[r2SCAN meta-GGA] orthorhombic BeS2SeTeZn3 (space group Amm2): formation energy from the elements = -0.82 eV atom⁻¹
[r2SCAN+D3(BJ)] monoclinic BaBr4Sr3Te2 (space group Pm): formation energy from the elements = -2.38 eV atom⁻¹
[MACE-MPA-0 (machine-learned potential)] orthorhombic Al5Ru3 (space group Amm2): formation energy from the elements = -0.43 eV atom⁻¹
[DFT (PBEsol)] InCdBiBr2Cl4 (space group C2): formation energy from the elements = -0.98 eV atom⁻¹
[PET-OMAD-S (machine-learned potential)] trigonal Mo2Nb4W3 (space group P-3m1): isotropic shear modulus μ (Hill approximation) = 74.48 GPa, VRH Young's modulus = 200.6 GPa, elastic stiffness c11 = 313.5 GPa, elastic stiffness c12 = 166.9 GPa, elastic stiffness c13 = 174.7 GPa, elastic stiffness c33 = 301.3 GPa
[DFT (PBEsol)] orthorhombic AlCuPt (space group Ama2): longitudinal wave speed cL in a polycrystal = 4.565 km/s, shear sound speed (polycrystalline) = 1.949 km/s, Debye characteristic temperature from elastic data = 275.9 K
[r2SCAN meta-GGA] hexagonal Al3CoSc3Sn2 (space group P-62m), keeping the Sc3CoAl3Ge2 lattice: average nearest-neighbor distance ⟨dNN⟩ = 2.546 angstrom, mean bond length between the Sn site and its 9 nearest neighbours = 2.787 angstrom
[DFT (PBEsol)] β-sodium disulfide (space group P63/mmc), under biaxial strain of +3% in the (0001) plane (remark: without LO-TO splitting): highest Γ-point phonon frequency = 443 1/cm; vs measured: unstrained NaS (P63/mmc): highest zone-centre phonon 450 cm⁻¹ (powder, Raman)
[rev-vdW-DF2] monoclinic AgAlSeTe (space group Cc): conduction-band effective mass = 0.11 mₑ
[DFT (PBEsol)] monoclinic Au2C2FeMn3 (space group Pm): V/N = 11.5 A^3/atom
[HSE06+D3] monoclinic indium monoselenide (space group C2/m), -4.5% strain along the [001] axis, no transverse cell relaxation (remark: without LO-TO splitting): highest Γ-point phonon frequency = 233 1/cm; vs measured: unstrained InSe (gamma (layered), R3m): highest zone-centre phonon 227 cm⁻¹ (Raman)
[r2SCAN meta-GGA] orthorhombic Ga2Ru (space group Fddd): V/N = 14.0 A^3/atom